When Na2GaAlC2 (P-4m2) is calculated with DFT-r2SCAN, the volume is 13.4 Å³/atom.

When CrBrCl2 (C2/m) is calculated with r²SCAN+rVV10, the volume is 23.6 Å³/atom.

When half-Heusler LiMgP is calculated with HSEsol, the calculated band gap is 2.07 eV. Measurements on LiMgP (F-43m) find a band gap of 2.3 eV (cubic MgAgAs type (C1b, half-Heusler), powder, 300 K, UV-Vis diffuse reflectance).

We ran r²SCAN+D4 on P4O9 (Cc) and found that its volume is 13.4 Å³/atom.

When K3Cu8S8 (C2/m) is calculated with r²SCAN+rVV10, the volume is 19.5 Å³/atom.

We ran DFT-PBE on Li2Be5H12 (C2) and found that its density is 0.74 g/cm³, its energy above competing phases is 23 meV/atom and its cohesive energy is 2.71 eV/atom.

We ran DFT-r2SCAN on SrCa2Ga6 (P6/mmm) and found that its density is 4.55 g/cm³, its energy above competing phases is 17 meV/atom, its cohesive energy is 3.14 eV/atom and its states at Fermi level is 0.43 per eV per atom.

When Mn2RhGeO6 (R3) is calculated with r²SCAN+U, the energy of formation is -1.72 eV/atom.

We ran DFT-r2SCAN on Ti2CSb (P63/mmc) and found that its volume is 14.9 Å³/atom.

We ran DFT-PBEsol on Sr2MnWO6 (P2_1/c) and found that its density is 6.74 g/cm³. Experimentally, Sr2MnWO6 (cubic, (NH4)3FeF6 type, Fm-3m) has a density of 6.59 g/cm³ (calculated from lattice constant).

We ran r²SCAN+rVV10 on Mg2CrI6 (C2/m) and found that its largest atomic moment is 3.71 μB, its magnetisation is 0.00 T and its lead of parallel spins over the best other order is -11 meV per magnetic atom.

We ran DFT-r2SCAN on LiFePdF6 (R3) and found that its energy of formation is -2.33 eV/atom.